Computed values

HSE06 gives Ag2ZnF4 (Aem2, orthorhombic) a calculated min. direct gap of 2.814 eV.
Measurements on unstrained TeO2 (alpha-TeO2 (paratellurite), P41212) find a smallest direct gap of 3.79 eV (powder, diffuse reflectance spectroscopy). WC predicts that alpha-TeO2 (+3% biaxial strain in the (001) plane) has a calculated min. direct gap of 2.869 eV.
HSE06+D3 predicts that C5H5FIN (P2_1/m, monoclinic) has a calculated min. direct gap of 3.056 eV.
B1WC predicts that gamma-SeO2 (+5.4% shear strain between [001] and [100]) has a calculated min. direct gap of 5.134 eV.
r2SCAN gives CSi5 (R32, rhombohedral) (+1% biaxial strain in the (0001) plane, other dimensions held) a calculated min. direct gap of 1.122 eV.
LDA predicts that Li8ZrSnO8 (Amm2, orthorhombic) has a calculated min. direct gap of 3.284 eV.
PBE0 gives Zr3TiO8 (Cmmm, orthorhombic) a calculated min. direct gap of 5.146 eV.
r2SCAN predicts that NaP3 (C2/m, monoclinic) has a calculated min. direct gap of 0.754 eV.